Simulation summary

At the PBE+D3 level, beta-brass (CuZn) [Pm-3m] (at 8 GPa) shows a density of states within about 0.2 eV of the Fermi level of 0.235 states/eV per atom and a mean Fermi velocity of 13.73 10⁵ m/s.
According to rSCAN, trigonal Ag2H [P-3m1] has a density of states within about 0.2 eV of the Fermi level of 0.122 states/eV per atom.
According to DFT (PBE), tetragonal NbRuRhCu [P4mm] (on the lattice of NbRuRhAl) has a density of states within about 0.2 eV of the Fermi level of 0.640 states/eV per atom and a mean Fermi velocity of 3.490 10⁵ m/s.
According to WC, YTiSn [P4/nmm] (remark: doubtful: the average over energy may be far from the value at the Fermi level itself, and can even change the other way) has a density of states within about 0.2 eV of the Fermi level of 1.094 states/eV per atom.
At the revTPSS level, trigonal WAlC2 [P3m1] shows a density of states within about 0.2 eV of the Fermi level of 0.415 states/eV per atom and a mean Fermi velocity of 3.281 10⁵ m/s.
At the DFT (PBEsol) level, TiNb2CN2 [I4/mmm] shows a density of states within about 0.2 eV of the Fermi level of 0.379 states/eV per atom, a shear modulus (Hill average) of 165.6 GPa, a Young's modulus (Hill average) of 418.5 GPa, an elastic constant C11 of 541.2 GPa, an elastic constant C12 of 292.8 GPa and an elastic constant C13 of 124.5 GPa.
According to DFT (PBEsol), face-centered cubic Ti (at 4 GPa) has a density of states within about 0.2 eV of the Fermi level of 1.582 states/eV per atom, a mean Fermi velocity of 3.712 10⁵ m/s, a Drude plasma energy (mean over directions) of 6.259 eV and a resistivity times mean free path, ρλ (mean over directions) of 5.078 10⁻¹⁶ Ω m². Measurements on Ti (P63/mmc) at ambient pressure find a plasma energy of 2.52 eV (Drude fit by eye to infrared optical constants).
At the RPBE level, tetragonal IrRhAl2 [P4/mmm] shows a density of states within about 0.2 eV of the Fermi level of 0.321 states/eV per atom and a mean Fermi velocity of 4.384 10⁵ m/s.
According to DFT (PBEsol), tetragonal Ti4CN2 [I4/mmm] has a density of states within about 0.2 eV of the Fermi level of 0.591 states/eV per atom, a shear modulus (Hill average) of 136.6 GPa, a Young's modulus (Hill average) of 344.2 GPa, an elastic constant C11 of 459.9 GPa, an elastic constant C12 of 159.5 GPa and an elastic constant C13 of 121.4 GPa.
According to DFT (r2SCAN), tetragonal RuCuAl4 [I422] has a density of states within about 0.2 eV of the Fermi level of 0.462 states/eV per atom, a Drude plasma energy (mean over directions) of 5.928 eV, a Drude plasma energy (in the basal plane) of 6.560 eV, a Drude plasma energy (along c) of 4.400 eV, a resistivity times mean free path, ρλ (mean over directions) of 9.641 10⁻¹⁶ Ω m² and a resistivity times mean free path, ρλ (in the basal plane) of 7.986 10⁻¹⁶ Ω m².
At the PBE+D3(BJ) level, AuIn2 [Fm-3m] (+0.8% biaxial strain in the (001) plane) shows a density of states within about 0.2 eV of the Fermi level of 0.344 states/eV per atom and a mean Fermi velocity of 11.44 10⁵ m/s.
At the DFT (PBEsol) level, Pt (+2.4% biaxial strain in the (001) plane) shows a density of states within about 0.2 eV of the Fermi level of 1.774 states/eV per atom, a mean Fermi velocity of 4.277 10⁵ m/s, a Drude plasma energy (mean over directions) of 8.802 eV, a Drude plasma energy (in the basal plane) of 8.759 eV, a Drude plasma energy (along c) of 8.887 eV and a resistivity times mean free path, ρλ (mean over directions) of 3.547 10⁻¹⁶ Ω m². In the lab, unstrained Pt (Fm-3m) shows a plasma energy of 5.1 eV. In the lab, unstrained Pt (fcc, Fm-3m) shows a plasma energy of 5.15 eV (optical).